According to r²SCAN, an Al atom occupying a Fe lattice site in ScBi$_{2}$FeO$_{6}$ (space group R3, No. 146) (1/4 substitution) (remark: not the ground state) has a total spin moment m$_{s}$ of the cell of 15 μ_B and a max. atomic spin moment m$_{s}$ of 3.854 μ_B. According to GGA-PBE, a film, in (111) orientation, of Fe (film thickness ~12 Å) has a density of states within about 0.2 eV of the Fermi energy of 1.209 states/eV per atom, a degree of spin polarisation around E$_{F}$ of 20.48 % and a max. atomic spin moment m$_{s}$ of 2.672 μ_B. According to GGA-PBE, the (100) surface plane of MnP-type CoP (10.0 Å thin film) has a work function φ of 5.11 eV. According to revPBE, the (010) surface plane of ZrNb$_{2}$ (space group Fmmm, No. 69) (9.9 Å thin film) has a work function φ of 3.72 eV. According to GGA-PBEsol, a neutral In vacancy defect in In$_{2}$AlSb$_{3}$ (space group I$\bar{4}$m2, No. 119) (30-atom simulation cell, with respect to the elemental phases) has an E$_{form}$ of 2.29 eV. At the HSE06@PBE level, ordered Ge$_{0.5}$Si$_{0.5}$O$_{2}$ (space group Pmn2$_{1}$, No. 31) shows a computed E$_{gap}$ of 4.72 eV. At the r²SCAN+D3(BJ) level, TiMo$_{2}$TaS$_{8}$ (space group Pmm2, No. 25) shows a lattice parameter a of 3.239 Å, a unit-cell edge length b of 12.15 Å and a cell length c of 5.658 Å. At the PBE+D3(BJ) level, Na$_{2}$InAgH$_{4}$O$_{4}$ (space group I$\bar{4}$2m, No. 121) (remark: doubtful: it includes the strain energy of another functional's geometry) shows an E$_{form}$ of -0.96 eV per atom. According to GGA-PBE, neutral Al on the Hf site in HfAl$_{3}$ (space group C2/m, No. 12) (hafnium-rich, 32 atoms/cell) (remark: doubtful: it includes the strain energy of another functional's geometry) has an E$_{form}$ of 2.93 eV. According to HSE06, the (001) surface plane of ST12 Ge (7.2 Å slab, dangling bonds saturated with H) has a computed lowest direct band-gap energy E$_{dir}$ of 2.151 eV. According to rSCAN, SnGe$_{2}$SeTe$_{2}$ (space group P3m1, No. 156) has a direction-averaged hole mass m$_{h}$ (harmonic mean) of 0.066 m₀. At the r²SCAN level, a Ge atom occupying an In lattice site in InSn (space group Pm$\bar{3}$m, No. 221) (1/16 substitution) (remark: doubtful) shows a substitution energy of 0.29 eV. According to GFN1-xTB (tight binding), ordered AlAs$_{0.5}$P$_{0.5}$ (space group Cm, No. 8) has a volume per atom of 21.4 Å³ per atom. In experiments on Li2CdGeSe4 (Pna21), the band gap is 2.5 eV (powder, diffuse reflectance). At the r²SCAN level, Li$_{2}$CdGeSe$_{4}$ (space group I$\bar{4}$2m, No. 121) shows a computed maximum gap around the Fermi energy of 1.876 eV and a computed energy gap between occupied and unoccupied states of 1.876 eV. According to r²SCAN0, AuHgTeI (space group Pmma, No. 51) has a computed E$_{gap}$ of 1.84 eV. According to r²SCAN+D3(BJ)-ATM, cotunnite-type ZrO2 (space group Pnma) has a direction-averaged hole mass m$_{h}$ (harmonic mean) of 1.186 m₀. According to vdW-DF2, the (010) surface plane of CaCdS$_{2}$O$_{8}$ (space group Amm2, No. 38) (6.9 Å thin film) has an electron affinity of 4.04 eV. At the GGA-PBEsol level, the (001) surface of B20 CoGe (space group P213) (6.9 Å film) shows a work function φ of 4.59 eV. At the GGA-PBE level, ordered Sn$_{0.25}$Ge$_{0.75}$F$_{2}$ (space group C2, No. 5) shows a conduction-band effective mass of 0.87 m₀. At the PET-OMat-S (machine-learned potential) level, the (110) surface plane of SnPtSe$_{4}$ (space group Imma, No. 74) (5.4 Å thin film) shows a surface energy γ of 0.39 J/m^2. According to PBE+D3(BJ), an atomically thin sheet of CNH$_{6}$F (space group R3m, No. 160) (1-layer) has a cleaving energy of 0.28 J/m^2. According to LAK, TeSe$_{5}$ (space group C2, No. 5) has a direction-averaged hole mass m$_{h}$ (harmonic mean) of 0.354 m₀. According to HSE06@PBE, the (110) surface of GeSiC2 (space group I-42d) (11.1 Å film, hydrogen-capped) has an electron affinity of 2.42 eV. According to MACE-MPA-0 (machine-learned potential), ordered PbS$_{0.4}$Se$_{0.6}$ (space group I4/mmm, No. 139) (remark: without LO-TO splitting) has a highest optical phonon frequency at Γ of 221 1/cm.